C14 HfMn2 was studied in HSEsol, where its a-axis lattice constant equals 5.331 Å and its c-axis lattice parameter equals 8.483 Å. In experiments on it, a = 4.995, c = 8.213 Å (diffraction).
α-sodium tetrathioantimonate was studied in DFT (PBE), where its E_f equals -0.77 eV/atom.
Nb2CAs MAX phase was studied in revTPSS (remark: the same as without the splitting, since it is a metal in revTPSS), where its highest vibrational frequency at Γ including longitudinal-transverse optical splitting equals 629 cm⁻¹.
Within MS2, MnB4 (space group P21/c) is found to have a G_iso of 268 GPa, an isotropic Young's modulus of 610 GPa, a Poisson coefficient ν in the isotropic approximation of 0.138, a C11 of 538 GPa, a C12 of 89.2 GPa and a C13 of 106 GPa.
Within hybrid DFT (HSE06), Re2O7 (dirhenium heptoxide) (space group P212121) (remark: it relaxed far from the starting structure) is found to have a computed direct gap E_g^dir of 4.39 eV.
Within AM05, K3SmGa3B12S12I (space group P6322) is found to have an a-axis lattice constant of 13.010 Å and a c-axis lattice parameter of 9.225 Å. Experimentally, it has a = 12.921, c = 9.318 Å (293 K, diffraction).
BaSrTi2O6 (BST 50/50) (space group Fm-3m) was studied in HSE06+D3, where its computed band gap E_g equals 3.37 eV. In experiments on Ba0.5Sr0.5TiO3 (alloy, Pm-3m), the optical gap is 3.05 eV (film, spin-coated at 5500 rpm on Si(100), annealed 850 C, reflectance Tauc plot).
Within revPBE+D3, mohite (dicopper tin trisulfide) is found to have an a-axis lattice constant of 6.579 Å, a unit cell dimension b of 11.391 Å, a c-axis lattice parameter of 6.599 Å and a β of 109.71 deg. In the lab, it shows a = 6.653, b = 11.537, c = 6.665 Å (single crystal, single-crystal X-ray diffraction, on the paper's own axes).
LuCo3 (space group R-3m) was studied in revPBE, where its cell volume per atom equals 14.4 Å³/atom.
Within revTPSS, PtS (platinum monosulfide) (space group P42/mmc) is found to have an a-axis lattice constant of 3.481 Å and a c-axis lattice parameter of 6.134 Å. In the lab, it shows a = 3.47, c = 6.1 Å (cooperite).
Within optB88-vdW, fayalite (ferrous orthosilicate) (remark: in its own antiferromagnetic order) is found to have a total magnetic moment per atom of 0.00 μB per atom.
Within rev-vdW-DF2, CdI2-type titanium(II) chloride (space group P-3m1) is found to have an a-axis lattice constant of 3.258 Å and a c-axis lattice parameter of 6.276 Å. Measurements on it find a = 3.56 Å (CdI2 type).
Within HSE06+D3, EuCd2P2 (space group P-3m1) is found to have a spin magnetic moment μ_S on the europium atom of 6.89 μ_B.
B1 rubidium fluoride (r²SCAN-relaxed geometry) was studied in QSGW with the vertex, where its computed direct gap E_g^dir equals 11.07 eV. Experimentally, it has an optical gap of 9.5 eV (lowest absorption peak).
Within RPBE, Eu (europium) (space group Im-3m) is found to have a spin magnetic moment μ_S on the europium atom of 7.23 μ_B. Experiment gives Eu (bcc, Im-3m) an ordered moment of 5.9 μB (for Eu, neutron diffraction).
BaEr2ZnO5 (space group Pnma) was studied in DFT (LDA), where its a-axis lattice constant equals 12.026 Å, its unit cell dimension b equals 5.573 Å and its c-axis lattice parameter equals 6.881 Å. Experiment gives BaEr2ZnO5 (Pnma) a = 12.298, b = 5.694, c = 7.045 Å (powder X-ray Rietveld refinement, on the paper's own axes).